Simulation summary

intermetallic CoAuIn₄ (R3̄m, rhombohedral) (-2.4% biaxial strain in the (10-10) plane) was studied in PBE, where its volume equals 21.8 Å³/atom.
MgGePb₂N₄ (C2, monoclinic) was studied in PET-OMat-S (machine-learned potential), where its volume equals 15.8 Å³/atom.
Ho2Mn12P7 (P-6) was studied in PBE, where its volume equals 12.7 Å³/atom.
Mg₂Li₂CO (R3m, rhombohedral) (at 4.5 GPa) was studied in PBEsol, where its volume equals 10.7 Å³/atom.
the cerium tin oxide Ce₂SnO₆ (P3̄m1, trigonal) was studied in CHGNet 0.3.0+D3(BJ) (machine-learned potential), where its volume equals 12.7 Å³/atom.
CuLaOSe (P4/nmm, tetragonal) (-1% biaxial strain in the (110) plane) was studied in PBE, where its volume equals 18.2 Å³/atom. Measurements on unstrained CuLaOSe (P4/nmm) find a volume of 18.19 Å³/atom (diffraction).
Within PET-OMat-S (machine-learned potential), the zirconium vanadium telluride ZrVTe₈ (P422, tetragonal) (+0.5% uniaxial strain along [110]) is found to have a volume of 31.0 Å³/atom.
intermetallic Ag₃Cu₃Sn₂ (Pmm2, orthorhombic) (+0.75% biaxial strain in the (100) plane) was studied in PET-MAD-S 1.6 (machine-learned potential), where its volume equals 16.7 Å³/atom.